Simulation summary

* Hf4PtS8TeSe, two-dimensional structure: HSE06@PBE (remark: doubtful: the k-points may have missed a band edge, or a crossing of bands) computed band-gap energy 0.7 eV
* Au3CdPb in P3m1: PBEsol computed band-gap energy 0.0 eV
* GeSb2Te4 in R3m: HSE06 (remark: doubtful: the step to a band edge, which was taken from another method's bands, may not hold here) computed band-gap energy 0.3 eV
* LaCa in P4/mmm: PBE computed band-gap energy 0.0 eV
* Cd3Ga8 in Immm: rev-vdW-DF2 computed band-gap energy 0.0 eV
* TiSiO4 in Pmma, +1.5% biaxial strain parallel to (001): TPSS computed band-gap energy 3.4 eV
* WS2 in P21/c, -3% uniaxial strain along [001], other dimensions held: PBEsol computed band-gap energy 0.0 eV [lab value: WS2 (phase not stated): band gap 1.35 eV (indirect, n-type)]
* BN in P-6m2, relaxed from P-6m2: rev-vdW-DF2 computed band-gap energy 4.3 eV [lab value: optical gap 6.04 eV (deep-UV cryogenic micro-photoluminescence of the exciton)]